Within MACE-MPA-0 (machine-learned potential), orthorhombic NiGe in Pnma (-3.6% biaxial strain in the (001) plane, other dimensions held) is found to have an E_strain of 38.35 meV/atom and a mean in-plane normal stress in the tension-positive convention of -13.77 GPa.
Within r2SCAN meta-GGA, rhombohedral ordered Cd0.4Zn0.6S0.8Se0.2 in R3m, #160 is found to have an effective mass of electrons of 0.17 m₀.
Ti2C in Fd-3m (-1.5% biaxial strain in the (001) plane) was studied in r2SCAN meta-GGA, where its average volume per atom equals 13.2 Å^3/atom.
monoclinic PdPt3GeSi3 in Pm, #6 (with the lattice vectors of PdNi3GeSi3) was studied in DFT (PBE), where its near-Fermi-level density of states (DOS, window half-width ≈ 0.2 eV) equals 0.219 states/eV per atom.
Within r2SCAN+rVV10, InCuH2O2 in P-4m2 (at 8 GPa) is found to have a near-Fermi-level density of states (DOS, window half-width ≈ 0.2 eV) of 0.073 states/eV per atom.
CsSnCl2Br perovskite in P4/mmm, #123 (under biaxial strain of +3% in the (001) plane, other dimensions fixed) was studied in PBEsol+D3(BJ), where its theoretical smallest valence-to-conduction band gap at the same k-point equals 0.830 eV. Experimentally, unstrained CsSnCl2Br (alloy, Pm-3m) has a band gap of 2.42 eV (diffuse reflectance).
trigonal Ag5CuSn6 in P-3m1, #164 was studied in WC, where its near-Fermi-level density of states (DOS, window half-width ≈ 0.4 eV) equals 0.337 states/eV per atom.
monoclinic ordered Sn0.25Ge0.75Se0.75Te0.25 in Pm, #6 (under biaxial strain of -4.5% in the (001) plane, other dimensions fixed) was studied in rev-vdW-DF2 (remark: doubtful), where its E_strain equals 27.14 meV/atom.